Calculated properties

Compound; Space group; System; Theory; Remark; Computed VBM–CBM gap [eV]; observed
P4S5; P21/m; +0.75% uniaxial strain along [001]; DFT (LDA); -; 2.07; -
Re2W2S4TeSe3; Pm, No. 6; at 2 GPa; DFT-PBE; -; 0.00; -
SrSnO3; R-3; on the lattice of CdSnO3; DFT-PBE; -; 3.06; unstrained SrSnO3 (Pnma): band gap = 4.0 eV (approximate value)
CsB2C6; Amm2, No. 38; +1.6% uniaxial strain along [010], other dimensions held; DFT-PBE; -; 0.00; -
HfTi3O8 (hafnium titanium oxide); Cm, No. 8; -; GFN1-xTB (tight binding); -; 1.94; -
Ta3Ge5; P4/mmm; -; PW91; -; 0.00; -
Cd6SeS2Te3; P31m, No. 157; -; hybrid DFT (HSE06); -; 0.95; -
ScInSTe2; -; 2D sheet; hybrid DFT (HSE06); -; 0.84; -
LuYTa2O8; P2; -; WC; -; 3.97; -
rock-salt PbTe; Fm-3m, No. 225; -; GW (G0W0@PBEsol); -; 0.94; band gap = 0.32 eV (rock salt, 300 K, earlier experiment)
FeBN2; P-6m2, No. 187; -; DFT (LDA); doubtful: it relaxed to a cell whose proportions differ from the given one's by over 8%; 0.00; -
CsCl-type MnNi; -; at 8 GPa; DFT-PBE; -; 0.00; MnNi (L1_0, P4/mmm) at ambient pressure: band gap = 0 eV (a metal, no gap)
cubic diamond (C); -; -; HSEsol; -; 5.25; band gap = 5.5 eV (diamond)
Lu4AsPSe3; P-6m2, No. 187; on the lattice of Y4AsPSe3; DFT-PBEsol; -; 0.00; -
ZnBeSeTe; Pmm2, No. 25; +3.6% biaxial strain in the (100) plane, other dimensions held; GW (G0W0@PBE); -; 2.06; -
SbVS4; P-6m2, No. 187; -; rev-vdW-DF2; -; 0.00; -